Q: What does r2SCAN give for Ni2VO4 [Fd-3m]?
A: The V/N is 10.0 Å3/atom.

Task: estimate the diffusion Monte Carlo on cohesion (with LDA's fixed nodes, against r2SCAN) result for lithium scandium oxide [I4<sub>1</sub>/amd].
Answer: change in cohesive energy on going from DFT to diffusion QMC -0.04 eV per atom

When MnSO4 (Cmcm) is measured, the density is 3.46 g/cm³ (α, X-ray density, from lattice constants).
Q: What does r2SCAN+U give for α-manganese sulphate?
A: The D<sub>calc</sub> is 3.44 g cm⁻³.

Q: What does r2SCAN give for TiMoC2 [P63/mmc]?
A: The V/N is 10.1 Å3/atom.

Task: estimate the PBE result for V<sub>2</sub>FeSi<sub>6</sub> [C222].
Answer: theoretical VBM–CBM gap 0.17 eV

Q: What does r2SCAN give for K<sub>2</sub>NaPuF<sub>8</sub> [I4/mmm]?
A: The formation energy per atom is -3.30 eV per atom.

Q: What does r2SCAN give for Ti<sub>2</sub>CoH<sub>6</sub> [Fm-3m]?
A: The V/N is 6.6 Å3/atom.

Task: estimate the r2SCAN result for barium borate [Pbca].
Answer: net magnetic moment μ 0.00 Bohr magnetons per atom

Task: estimate the r2SCAN+rVV10 result for LaNCl [C2/m].
Answer: modulus of rigidity (G) 22 GPa and E-modulus 56 GPa

Q: What does r2SCAN+rVV10 give for In<sub>2</sub>ZrBr<sub>6</sub> [P2<sub>1</sub>/c]?
A: The reaction energy for loss of bromine as a solid is 1.62 eV per atom and the first-step mass loss due to Br release is 30.0 %.

Task: estimate the HSE06 result for BaCd(SO4)2 [C2/m].
Answer: formation energy per atom -1.89 eV per atom

Q: What does r2SCAN+rVV10 give for InTaS<sub>3</sub>I [P-1]?
A: The net magnetic moment μ is 0.00 Bohr magnetons per atom.

Task: estimate the derived from HSE06 under pressure (with r2SCAN+rVV10's cells and pressures) result for Rb<sub>2</sub>AgIrBr<sub>6</sub> [P-3m1].
Answer: abs(∂E<sub>g</sub>/∂ln V) (HSE06) 2.49 eV

Q: What does r2SCAN give for TbCd2 [P6/mmm]?
A: The formation energy per atom is -0.39 eV per atom.

When KCuThS3 (Cmcm) is measured, the band gap is 2.95 eV (optical measurement).
Task: estimate the HSE06 result for KCuThS<sub>3</sub> [Cmcm].
Answer: theoretical minimum direct energy gap 3.03 eV

Q: What does r2SCAN give for Li5CuO4 [P-1]?
A: The D<sub>calc</sub> is 3.11 g cm⁻³, the energy relative to the most stable decomposition products is 24 meV atom⁻¹ and the atomization energy per atom is 4.02 eV per atom.